Q: What does r2SCAN+rVV10 give for chalcopyrite magnesium silicon arsenide?
A: The atomic volume is 23.2 Å^3/atom.

Q: What does DFT-PBEsol give for Fe (elemental iron) (space group Fm-3m, No. 225) (remark: doubtful)?
A: The atomic volume is 9.9 Å^3/atom.
Measurements on Fe (Fm-3m) find a volume of 11.58 Å³/atom (diffraction).

Q: What does MACE-MPA-0 (machine-learned potential) give for In2CO (space group R3m, No. 160)?
A: The atomic volume is 16.9 Å^3/atom.

Task: estimate the DFT (r2SCAN) result for Ti2BC (space group P21/m).
Answer: atomic volume 10.5 Å^3/atom

Task: estimate the SevenNet-l3i5 (machine-learned potential) result for MgSnSTe (space group R3m).
Answer: atomic volume 26.3 Å^3/atom

Task: estimate the DFT-PBE result for Cu4SrAs2 (space group R-3m, No. 166).
Answer: atomic volume 17.3 Å^3/atom
Measurements on Cu4SrAs2 (R-3m) find a volume of 17.08 Å³/atom (diffraction).

Q: What does DFT-PBEsol give for NbV3Se8 (space group C2/m)?
A: The atomic volume is 19.1 Å^3/atom.

Q: What does Vashishta (force field) give for SiO2 (silicon dioxide) (space group Pna21, No. 33)?
A: The atomic volume is 14.1 Å^3/atom.
Measurements on SiO2 (P3221) find a volume of 12.54 Å³/atom (diffraction).

Task: estimate the DFT-PBEsol result for AgTh2 (space group I4/mcm, No. 140).
Answer: atomic volume 26.8 Å^3/atom
As measured, it has a volume of 28.06 Å³/atom (diffraction).

Task: estimate the DFT-PBE result for MnNa2Cl4 (space group Pbam, No. 55).
Answer: atomic volume 23.2 Å^3/atom
Measurements on it find a volume of 22.66 Å³/atom (diffraction).

Task: estimate the DFT-PBEsol result for Sc (scandium) (space group Fm-3m, No. 225).
Answer: atomic volume 23.5 Å^3/atom
In the lab, Sc (Fm-3m) shows a volume of 23.41 Å³/atom (diffraction).

Task: estimate the optB88-vdW result for Cd2Zn2S3Se (space group Cm, No. 8).
Answer: atomic volume 24.0 Å^3/atom

Q: What does DFT-PBEsol give for LaNi2Ge2 (space group I4/mmm)?
A: The atomic volume is 16.9 Å^3/atom.

Task: estimate the DFT (LDA) result for TlBiS2 (thallium bismuth disulfide) (space group R-3m, No. 166).
Answer: atomic volume 25.7 Å^3/atom
Measurements on it find a volume of 26.59 Å³/atom (295 K, diffraction).

Q: What does DFT-PBEsol give for Al3CuAg (space group P3m1, No. 156)?
A: The atomic volume is 16.0 Å^3/atom.

Task: estimate the SevenNet-l3i5 (machine-learned potential) result for FeRu (space group C2/m).
Answer: atomic volume 12.3 Å^3/atom

Task: estimate the SevenNet-0 (machine-learned potential) result for ordered Sn0.5Si0.5O2 (space group P-421m, No. 113).
Answer: atomic volume 10.2 Å^3/atom

Task: estimate the PET-MAD-S 1.6 (machine-learned potential) result for Cd4HgTe5 (space group I-4).
Answer: atomic volume 35.3 Å^3/atom

Task: estimate the DFT-PBEsol result for L12 NiFe3 (space group Pm-3m, No. 221).
Answer: atomic volume 10.6 Å^3/atom

Task: estimate the DFT-PBE result for Pb2TlCsBr6 (space group Pmn21, No. 31).
Answer: atomic volume 38.5 Å^3/atom

Task: estimate the DFT-PBEsol result for rock-salt tantalum monocarbide (space group Fm-3m, No. 225).
Answer: atomic volume 11.0 Å^3/atom
In experiments on TaC (Fm-3m), the volume is 11.04 Å³/atom (diffraction).

Task: estimate the PET-OMAD-S (machine-learned potential) result for AlYSc2N4 (space group Pmmm, No. 47).
Answer: atomic volume 11.3 Å^3/atom

Task: estimate the SevenNet-0 (machine-learned potential) result for NaNCO (space group R3m, No. 160).
Answer: atomic volume 14.7 Å^3/atom
Experiment gives NaNCO (R3m) a volume of 13.93 Å³/atom (diffraction).

Q: What does DFT-PBEsol give for CuNiSeTe (space group R3m)?
A: The atomic volume is 17.1 Å^3/atom.